Simulation summary

According to HSE06@PBE, a neutral Y monovacancy (V_{Y}) in M'-type YTaO₄ (24-atom host supercell) has a theoretical largest gap near EF of 3.362 eV, a theoretical ε(lowest unoccupied) − ε(highest occupied) of 1.014 eV, a total spin magnetic moment of the cell of 3 μB and a largest local magnetic moment (spin contribution) of 0.311 μB. In the lab, YTaO4 (P2/c) shows an optical gap of 5.1 eV (at an unstated temperature, from absorption and luminescence, on a powder).
According to GLLB-SC, PbSnSTe in R3m has a me* of 0.16 mₑ.
According to r2SCAN+rVV10, a neutral Se vacancy in 2H-WSe2 in P63/mmc (24-atom cell) has a theoretical largest gap near EF of 0.627 eV and a theoretical ε(lowest unoccupied) − ε(highest occupied) of 0.627 eV. Experimentally, undoped WSe2 (P63/mmc) has a band gap of 1.2 eV (indirect).
According to DFT (LDA), a neutral native In interstitial (Inᵢ) in InGaPSb in R3m (28-atom host supercell, chemical potentials taken from the elemental phases) (remark: doubtful: it includes the strain energy of another functional's geometry) has a formation enthalpy of 0.89 eV.
According to DFT (PBE), the (010) surface of NiAl3 in C2/m (4.2 Å film) has a theoretical VBM–CBM gap of 0.00 eV. Measurements on bulk NiAl3 (Pnma) find a band gap of 0 eV (metallic, no gap).
At the DFT (PBE) level, the (101̄0) WTiN₂ surface in P3̄m1 (d_slab = 9.9 Å) shows an E_surf of 1.13 J/m^2.
At the DFT (r2SCAN) level, neutral interstitial H (Hᵢ) in hcp Pd in P6₃/mmc (36-atom host supercell, chemical potentials taken from the elemental phases) (remark: doubtful: it includes the strain energy of another functional's geometry) shows a formation enthalpy of -0.04 eV.
According to rev-vdW-DF2, a Cd-on-In substitution (Cd_{In}) (site 1 of 5) in In₅AlAs₆ in P3m1 (on 1 of 15 sublattice sites) has a theoretical ε(lowest unoccupied) − ε(highest occupied) of 0.000 eV.
According to DFT (PBE), Y2BiO2 in I4/mmm has a density of states within about 0.4 eV of the Fermi energy of 0.126 states/eV per atom.
According to SevenNet-0 (machine-learned potential), a neutral S monovacancy (V_{S}) (site 3 of 6) in TiSnTaS₆ in P3m1 (36-atom host supercell, chemical potentials taken from the elemental phases) (remark: doubtful: it includes the strain energy of another functional's geometry) has a formation enthalpy of 2.29 eV.
At the HSE06+D3(BJ) level, a neutral O interstitial in Bi3SbSTe5 in P1 (30-atom cell) shows a theoretical largest gap near EF of 0.627 eV and a theoretical ε(lowest unoccupied) − ε(highest occupied) of 0.627 eV.
At the DFT (PBEsol) level, a two-dimensional structure of Si₃AsP₂ shows an avg. NN distance rNN of 2.290 Å, a thickness between the outermost atoms of 4.832 Å, a mean interatomic distance between phosphorus and its 3 nearest neighbouring atoms of 2.282 Å and a mean interatomic distance between arsenic and its 3 nearest neighbouring atoms of 2.375 Å.
At the DFT (PBE) level, CdZn₃Se₄ in P4̄3m shows a V/N of 25.1 A^3/atom.
At the PBE+D3(BJ) level, the (110) AgCuO₄ surface in Imma (d_slab = 4.1 Å) shows a workfunction of 7.55 eV.
According to GLLB-SC, the (112̄0) MgZnSe₂ surface in R3m (d_slab = 8.2 Å) has a theoretical Eg^dir of 4.133 eV.
According to DFT (PBE), a two-dimensional structure of TaWSe₄ in C2/m (2-layer-thick film) has a workfunction of 5.30 eV.
At the DFT (PBEsol) level, the (112̄0) CdSiCS surface in P3m1 (d_slab = 5.0 Å) shows an avg. NN distance rNN of 2.014 Å, a slab thickness between the outermost nuclei of 4.327 Å and a minimum nearest-neighbour distance of 1.799 Å.
According to vdW-DF-cx, a two-dimensional structure of Hf₂TiSnS₈ in Cm (layer number N = 1) has an electron affinity of 5.81 eV.
At the WC level, a neutral As monovacancy (V_{As}) (site 1 of 3) in In₃Ga₃PAs₅ in Pmm2 (24-atom host supercell) (remark: doubtful: the moment doesn't fit the electron count, so bands are partly filled on this k-mesh) shows a total spin magnetic moment of the cell of 0.636 μB and a largest local magnetic moment (spin contribution) of 0.058 μB.
At the PBE+SOC level, the (110) surface of zinc-blende GaAs in F-43m (6.0 Å film) (remark: doubtful: it includes the strain energy of another functional's geometry) shows an E_surf of 0.62 J/m^2. Experiment gives it a surface energy of 0.76 J/m² (single crystal, (110) face, double cantilever beam).
At the PET-OMAD-S (machine-learned potential) level, a neutral Nb vacancy in NbSiC2 in P63mc (32-atom cell, from the pure elements) shows a formation enthalpy of 3.77 eV.
At the revPBE+D3(BJ) level, a neutral N vacancy (site 3 of 4) in Mg2GeSiN4 in Pc (32-atom cell) shows a total spin magnetic moment of the cell of 1 μB and a largest local magnetic moment (spin contribution) of 0.138 μB.
According to DFT (r2SCAN), the (110) surface of chalcopyrite AgInSe2 in I-42d (4.3 Å film) has a VBM depth below vacuum of 6.12 eV.
At the DFT (LDA) level, InSc3O6 in R3 (remark: doubtful: it includes the strain energy of another functional's geometry) shows a formation energy of -3.37 eV/atom.
At the DFT (PBE) level, Zr₄GaAl₃ in Pmmm shows a V/N of 19.2 A^3/atom.
According to MACE-MPA-0 (machine-learned potential), Hf₃WO₈ in Cmmm (remark: without LO-TO splitting) has a highest-frequency Γ mode without LO–TO splitting of 709 1/cm.
According to HSEsol, the (010) AlGa₃N₄ surface in Cm (d_slab = 6.3 Å) has a theoretical Eg^dir of 3.324 eV. Experimentally, AlGa3N4 (alloy, P63mc) has a band gap of 3.95 eV (film, 106 nm, 300 K, spectroscopic ellipsometry).
At the PBE+D3(BJ) level, a two-dimensional structure of HfZrSe₄ in C2/m (layer number N = 1) shows an avg. NN distance rNN of 2.677 Å, a thickness between the outermost atoms of 3.182 Å, a lattice constant a of 3.746 Å and a b-axis length of 6.474 Å.
According to PBE0, zinc-blende AlP in F-43m has a theoretical VBM–CBM gap of 3.10 eV. In experiments on AlP (F-43m), the band gap is 2.45 eV (300 K).
According to MACE-MPA-0 (machine-learned potential), the (0001) WRh₃ surface in P6₃/mmc (d_slab = 10.8 Å) has an E_surf of 2.25 J/m^2.
At the PET-MAD-S 1.6 (machine-learned potential) level, Zr₄NbC₃N₂ in Imm2 shows a V/N of 12.4 A^3/atom.
According to DFT (PBEsol), the (11-20) surface of HfMoN2 in P-6m2 (8.8 Å film) has an avg. NN distance rNN of 2.106 Å, a slab thickness between the outermost nuclei of 7.499 Å and a minimum nearest-neighbour distance of 2.001 Å.